Simulation summary

When Be5 Zr1 (P6/mmm) is calculated with r²SCAN, the density of states within about 0.4 eV of the Fermi level is 0.228 states/eV per atom. When K2Li8TaNbO10 (P1) is calculated with HSE, the theoretical band gap is 5.70 eV. When In1 Te1 (Fm-3m) is calculated with revPBE, the energy of formation is -0.30 eV/atom. In experiments on In1 Te1 (I4/mcm), the formation enthalpy is -17.2 kcal/mol (298 K). When the (001) surface of CaAgZn (C2/m) (21.1 Å film) is calculated with GGA-PBEsol, the surface energy is 0.70 J/m2. When C1 Nb2(10-10) (P-3m1) (d_slab = 21.7 Å) is calculated with revPBE (remark: doubtful: it includes the strain energy of another functional's geometry), the surface energy is 3.00 J/m2. When the Ga_Li defect in As2 Co1 Li2 Mn1 (P-4m2) (1 of 8 replaced) is calculated with GGA-PBE (remark: doubtful), the density of states within about 0.4 eV of the Fermi level is 0.595 states/eV per atom, the spin polarisation near the Fermi level is -4.87 %, the net spin moment of the cell is 6.275 μB and the largest spin moment on one atom is 2.345 μB. We ran LDA on the neutral V_Mg defect in Cd2 Mg1 Te4 Zn1 (I-4) (supercell of 32 atoms) and found that its net spin moment of the cell is 0.013 μB and its largest spin moment on one atom is 0.001 μB. When As1 In3 P2 (Cc) is calculated with PET-OMat-S (machine-learned potential), the energy of formation is -0.23 eV/atom. When a 2D sheet of Nb1 S6 W2 (Cm) (1 layer thick) is calculated with LDA, the density of states within about 0.2 eV of the Fermi level is 0.356 states/eV per atom. We ran WC on Ag(1 1 1) (Fm-3m) (d_slab = 9.6 Å) (remark: doubtful: it includes the strain energy of another functional's geometry) and found that its surface energy is 1.00 J/m2. Experimentally, Ag (Fm-3m) has a mean surface energy of 1.14 J/m². When La1 O4 Ta1 (Cmc21) is calculated with HSE06@PBE, the theoretical widest gap near the Fermi level is 5.288 eV and the theoretical gap between filled and empty levels is 5.288 eV. When HfZrSe2Te2 (P2/m) is calculated with rVV10, the energy of formation is -1.04 eV/atom. When NbFeSb half-Heusler is calculated with r²SCAN, the lattice constant a is 5.923 Å, the density is 8.647 g/cm³, the mean distance to the nearest neighbour is 2.565 Å and the shortest distance between two atoms is 2.565 Å. In experiments on it, a = 5.949 Å (polycrystal, 95.1% dense, X-ray diffraction). We ran GGA-PBE on Li1 Na1 Nb1 O6 Ta1 (R3) and found that its hole mass (harmonic mean over directions) is 2.977 m_e and its energy of mixing from NaLiTa2O6 and NaLiNb2O6 in the R3 structure is 2.525 meV/atom. When beta-Si3N4(0001) (P63/m) (d_slab = 5.9 Å) is calculated with GGA-PBE, the ionization energy is 6.14 eV. We ran PBEsol+D3 on antifluorite Li2Se (Fm-3m) and found that its volume is 17.1 Å³/atom. In experiments on it, the volume is 18.05 Å³/atom (diffraction).